DFT results

CaNi2As2 (I4/mmm); LDA; calculated band gap: 0.00 eV; vs expt.: band gap 0 eV (a metal, no gap)
LiO3Br (R3m); MACE-MPA-0+D3(BJ) (machine-learned potential); mean atomic volume: 16.6 Å3/atom
BeZnS2 (P-4m2), uniaxial strain ε = -1.2% along [100]; PBEsol (remark: without LO-TO splitting); highest-frequency Γ mode without LO–TO splitting: 572 cm^-1
OsAl (Pm-3m); PBEsol; K0: 256 GPa
rock-salt HfC (Fm-3m); PBEsol; enthalpy of formation: -1.01 eV/atom; vs expt.: formation enthalpy -55 kcal/mol (cubic face-centered)
CdTe (P63/mmc); r2SCAN; calculated band gap: 0.00 eV; vs expt.: CdTe (sphalerite, F-43m): band gap 1.5 eV (at Γ)
zinc-blende LiI (F-43m); PET-OMAD-S (machine-learned potential); Debye temperature ΘD from the average sound velocity: 82.03 K; vs expt.: LiI (Fm-3m): Debye temperature 200 K (from the low-temperature heat capacity)
silver subfluoride (Ag2F); r2SCAN (remark: without LO-TO splitting); highest-frequency Γ mode without LO–TO splitting: 261 cm^-1
rock-salt NbC, +1.6% equibiaxial strain in (111); LDA; density of electronic states g(E) within roughly 0.2 eV on either side of the Fermi level: 0.368 states/eV per atom; average band velocity magnitude at EF: 7.956 10⁵ m/s; orientationally averaged unscreened plasma frequency: 7.443 eV; free-carrier plasma energy in the ab plane: 7.380 eV; Drude ħω_p (c-axis component): 7.569 eV; ρ0λ averaged over transport directions: 7.176 10⁻¹⁶ Ω m²
CsO (P63/mmc); revPBE+D3 (remark: doubtful); orientationally averaged effective hole mass (harmonic average): 1.921 m_e
VTa2C3 (P-3m1); LDA; calculated band gap: 0.00 eV
YSi2 (R-3m); PET-OMAD-S (machine-learned potential); enthalpy of formation: -0.61 eV/atom
CaCl2 (Fm-3m); GW (G₀W₀@LDA); calculated min. direct gap: 7.731 eV; vs expt.: CaCl2 (Pnnm): band gap 10.5 eV (single crystal, XPS and quantum yield)
AlB2-type TiB2 (P6/mmm); r2SCAN; density of electronic states g(E) within roughly 0.2 eV on either side of the Fermi level: 0.124 states/eV per atom; ρ0λ averaged over transport directions: 23.20 10⁻¹⁶ Ω m²; resistivity–mean free path product in the basal plane: 21.36 10⁻¹⁶ Ω m²; out-of-plane (c-axis) ρλ product: 28.04 10⁻¹⁶ Ω m²
cubic BAs, uniaxial strain ε = -2.25% along [110]; GFN1-xTB (tight binding); calculated band gap: 1.00 eV; vs expt.: unstrained BAs (zincblende, F-43m): band gap 1.82 eV
RhRu3 (P-6m2); PBEsol; intrinsic resistivity at 300 K: 8.3 μΩ·cm
delafossite CuScO2 (R-3m); PBEsol; elastic tensor component C44: 18.84 GPa; maximum phonon frequency at Γ (simulation cell): 692.8 cm^-1; Poisson's ratio from the Hill-averaged bulk and shear moduli: 0.359; speed of sound (longitudinal, polycrystalline): 6.739 km s⁻¹; isotropic aggregate VS: 3.161 km s⁻¹; Debye temperature ΘD from the average sound velocity: 455.2 K
AlBAs2 (R3m); HSE06@PBE; calculated min. direct gap: 1.323 eV
K2PdF4 (P4/mmm); PBE; calculated min. direct gap: 1.399 eV
rock-salt CsH; HSE06@PBE; calculated band gap: 3.17 eV; vs expt.: band gap 4.4 eV (at zero pressure)
zinc-blende BP, [110], [001] shear strain component = +1.12%; PBEsol on HSE06 bands + SOC; orientation-averaged electron mobility at 300 K: 1270 cm² V⁻¹ s⁻¹; directionally averaged hole mobility at 300 K: 1820 cm² V⁻¹ s⁻¹; vs expt.: unstrained BP (F-43m): electron mobility 40 cm²/(V s) (300 K); unstrained BP (adamantine, F-43m): hole mobility 500 cm²/(V s) (300 K, Hall mobility)
NiAs-type PdTe; SevenNet-0 (machine-learned potential); elastic tensor component C44: 10.67 GPa; Poisson's ratio from the Hill-averaged bulk and shear moduli: 0.467; speed of sound (longitudinal, polycrystalline): 3.475 km s⁻¹; isotropic aggregate VS: 0.865 km s⁻¹; Debye temperature ΘD from the average sound velocity: 104.5 K; vs expt.: Debye temperature 213 K (NiAs-type hexagonal, single crystal, calorimetric, low-temperature specific heat)
AlWCN (P3m1); PET-MAD-S 1.6 (machine-learned potential); enthalpy of formation: -0.33 eV/atom
Ga2AlN3 (I-4m2); PBEsol; mean atomic volume: 11.1 Å3/atom
Ti2Mo2CN (I-4m2); PBEsol (remark: without LO-TO splitting); highest-frequency Γ mode without LO–TO splitting: 760 cm^-1
AgLi (I41/amd); LDA; mean atomic volume: 14.8 Å3/atom; vs expt.: AgLi (Pm-3m): volume 15.90 Å³/atom (diffraction)
rhombohedral Bi (R-3m); PBEsol; arithmetic mean of the Voigt and Reuss shear moduli: 14.57 GPa; Young's modulus (Voigt–Reuss–Hill average): 38.89 GPa; elastic tensor component C11: 77.13 GPa; elastic tensor component C12: 30.35 GPa; elastic tensor component C13: 27.38 GPa; elastic tensor component C33: 43.35 GPa; vs expt.: shear modulus 12 GPa (static), Young's modulus 31.7 GPa (in tension), C11 62.3 GPa (trigonal, single crystal, 298 K), C12 24.7 GPa (single crystal, 301 K, adiabatic), C13 25.4 GPa (4.2 K, ultrasonic pulse echo), C33 38.2 GPa (single crystal, 298 K, adiabatic)
CsCl-type ScAu; LDA; mean atomic volume: 18.3 Å3/atom; vs expt.: volume 19.14 Å³/atom (diffraction)
CdZnTe2 (P3m1); PET-OMAD-S (machine-learned potential); K0: 43 GPa
BaAgTeF (P4/nmm); PBEsol; unit cell dimension a: 4.486 Å; lattice parameter c: 9.466 Å; theoretical density: 6.830 g/cm³; average nearest-neighbor distance: 2.747 Å
H-phase Ti2CS, under 10 GPa; PBEsol; intrinsic resistivity at 300 K: 12.4 μΩ·cm; vs expt.: Ti2CS (211 MAX phase, P63/mmc) at ambient pressure: resistivity 52 μΩ cm (300 K)
Al2AsSb (P-4m2), +0.75% equibiaxial strain in (001); r2SCAN; calculated band gap: 1.05 eV